Computed values

As measured, Sb2Se3 (Pnma) has a = 11.741, b = 3.962, c = 11.585 Å (orthorhombic, 40 K, Pnma setting, powder XRD, on the paper's own axes). r2SCAN+D3(BJ) gives orthorhombic Sb2Se3 a lattice constant a of 12.01 Å, a unit-cell parameter b of 3.984 Å and a unit-cell parameter c of 11.58 Å.

PBEsol gives GaMgRuZr (F-43m) a lattice constant a of 6.428 Å, a crystallographic density Dx of 7.160 g/cm3, a mean nearest-neighbor separation of 2.784 Å and a minimum distance between any two atoms of 2.784 Å.

PBE gives WRuO4 (Cmmm) a lattice constant a of 6.799 Å, a unit-cell parameter b of 6.892 Å, a unit-cell parameter c of 2.830 Å, a crystallographic density Dx of 8.739 g/cm3, a mean nearest-neighbor separation of 1.972 Å and a minimum distance between any two atoms of 1.932 Å.

rev-vdW-DF2 gives a S substitutional on N (S_N) (site 1 of 2) in BN (P-6m2) (site fraction 1/18) a lattice constant a of 2.547 Å, a unit-cell parameter c of 6.460 Å, an average bond length at the dopant site (3 nearest neighbors) of 1.701 Å and a volume change per atom of 2.604 %.

PBEsol predicts that GeNi2Si (P21) has a lattice constant a of 4.586 Å, a unit-cell parameter b of 4.525 Å, a unit-cell parameter c of 4.599 Å, a crystallographic density Dx of 7.592 g/cm3, a mean nearest-neighbor separation of 2.362 Å and an angle between the a and c axes of the conventional cell of 91.32 deg.

PBE gives Fe substituting for Pt in Ir2PtCu2Al3 (Cmm2) (1 in 4) a lattice constant a of 5.391 Å, a unit-cell parameter b of 7.598 Å, a unit-cell parameter c of 5.413 Å, an average bond length at the dopant site (12 nearest neighbors) of 2.677 Å and a volume change per atom of -0.377 %.

PBEsol predicts that a Pd substitutional on Ni (Pd_Ni) (next to 2 Ge, 4 Ni and 4 Si) in GeNi3PtSi3 (Pm) (Pd doping level: 8.33%) has a lattice constant a of 5.276 Å, a unit-cell parameter b of 3.459 Å, a unit-cell parameter c of 5.754 Å, an average bond length at the dopant site (10 nearest neighbors) of 2.575 Å and a volume change per atom of 1.408 %.

PBE predicts that Mo3N4V (P-3m1) has a lattice constant a of 2.844 Å and a unit-cell parameter c of 11.18 Å.

PBE+D3(BJ) gives As substituting for Se in In4TeSeS2 (P3m1) (1 in 4) a lattice constant a of 4.058 Å, a unit-cell parameter c of 16.36 Å, an average bond length at the dopant site (3 nearest neighbors) of 2.609 Å and a volume change per atom of -0.740 %.

Experiment gives InPPt5 (P4/mmm) a = 3.95, c = 6.981 Å (powder, Rietveld refinement). PBE predicts that InPPt5 (P4/mmm) has a lattice constant a of 3.995 Å and a unit-cell parameter c of 7.075 Å.

PBE+D3(BJ) gives HfS4Zr (P2/m) a lattice constant a of 5.737 Å, a unit-cell parameter b of 3.615 Å, a unit-cell parameter c of 6.263 Å, a crystallographic density Dx of 5.087 g/cm3, a mean nearest-neighbor separation of 2.539 Å and an average distance from Hf to its 6 nearest neighbors of 2.537 Å.

rev-vdW-DF2 predicts that Mo2Se3Te (P3m1) has a lattice constant a of 3.361 Å and a unit-cell parameter c of 13.29 Å.

PBE+D3(BJ) gives InGaSe2 (Pm) a lattice constant a of 8.455 Å, a unit-cell parameter b of 3.891 Å, a unit-cell parameter c of 13.52 Å, a crystallographic density Dx of 5.305 g/cm3, a mean nearest-neighbor separation of 2.531 Å and an angle between the a and c axes of the conventional cell of 105.5 deg.

PBEsol predicts that a Sb substitutional on Ge (Sb_Ge) in GePt2Si (Pmc21) (site fraction 1/8) has a lattice constant a of 3.686 Å, a unit-cell parameter b of 6.034 Å, a unit-cell parameter c of 5.698 Å, an average bond length at the dopant site (8 nearest neighbors) of 2.755 Å and a volume change per atom of 1.831 %.

PBE gives a P substitutional on C (P_C) in C2SiTa (P-4m2) (site fraction 1/16) a lattice constant a of 3.254 Å, a unit-cell parameter c of 4.853 Å, an average bond length at the dopant site (4 nearest neighbors) of 2.411 Å and a volume change per atom of 2.671 %.

PBE predicts that Ge substituting for Si (next to 2 Mo, 5 Si and 3 W) in W2MoSi6 (Immm) (8.33% Ge) has a lattice constant a of 3.236 Å, a unit-cell parameter b of 7.900 Å, a unit-cell parameter c of 9.713 Å, an average bond length at the dopant site (10 nearest neighbors) of 2.663 Å and a volume change per atom of 1.057 %.